We ran rigid-ion Morse (force field) on rutile O₂Sn (uniaxially strained by +0.75% along [001]) and found that its V/N is 12 Å³/atom. As measured, unstrained O2Sn (P42/mnm) has a volume of 11.92 Å³/atom (diffraction).
When CaCrF₄ [#140] (magnetic ordering: ferromagnetic) is calculated with PBEsol, the a-axis length is 5.418 Å, the cell parameter along the c axis is 10.50 Å, the ρ is 3.623 g/cm^3 and the average nearest-neighbor distance is 2.020 Å. In experiments on CaCrF4 (KBrF4 type, I4/mcm), a = 5.45, c = 10.62 Å.
We ran PBE+D4 on AlAsIn₂N₂ [#156] (remark: without LO-TO splitting) and found that its top zone-centre optical mode is 581 cm⁻¹.
We ran revPBE on NbO₄Y [#115] (remark: doubtful) and found that its m_e* is 0.65 m₀.
We ran MACE-MPA-0 (machine-learned potential) on O₅Ta₂ [#55] (remark: doubtful: it relaxed to a cell whose proportions differ from the given one's by over 8%) and found that its V/N is 17 Å³/atom. In experiments on O5Ta2 (Pmmm), the volume is 12.73 Å³/atom (diffraction).
When C₂NbTi [#166] (under +5.4% shear between [11̄00] and [112̄0]) is calculated with r2SCAN, the DOS within ~0.2 eV of E_F is 0.305 states/eV per atom, the average band velocity magnitude at E_F is 6.391 10⁵ m/s, the strain energy E_s is 21.13 meV atom⁻¹ and the shear stress is 11.54 GPa.
When BaCu₂Mn [#123] is calculated with PBE, the calculated band gap is 0.0 eV.
When Cu₅Pt [#12] is calculated with EAM (force field), the V/N is 12 Å³/atom.
When C₂SiV [#156] is calculated with PET-MAD-S 1.6 (machine-learned potential), the lowest optical phonon frequency at Γ (imaginary shown as negative) is 138.8 cm⁻¹.
We ran PBEsol+U on rutile NiF2 [P42/mnm] and found that its lowest optical phonon frequency at Γ (imaginary shown as negative) is 64.50 cm⁻¹.
We ran PBE on Mn2Ni4HgGe [R-3m] and found that its magnetic moment per atom is 1.0 μB/atom.
We ran PBE on WIrO4 [P-6m2] (remark: doubtful: it includes the strain energy of another functional's geometry) and found that its enthalpy of formation is -0.8 eV atom⁻¹.
When ZrC [Fm-3m] (on the lattice of TiC) is calculated with PBEsol, the bulk elastic modulus is 578 GPa. As measured, unstrained ZrC (NaCl type (B1), Fm-3m) has a bulk modulus of 214.2 GPa (298 K, porous sample, density 6.118 g/cm3).
We ran RPBE+D3 on GaAl3O6 [R3] (+2% uniaxial strain along [0001]) and found that its calculated band gap is 4.8 eV. Experiment gives GaAl3O6 (alloy, R-3c) a band gap of 7.88 eV (film, XPS energy-loss onset).
We ran PBEsol on InNbO₄ [#65] and found that its calculated smallest valence-to-conduction band gap at the same k-point is 2.055 eV.
When KMgYN2 [P-4m2] (at 3 GPa) is calculated with TPSS, the calculated smallest valence-to-conduction band gap at the same k-point is 1.818 eV.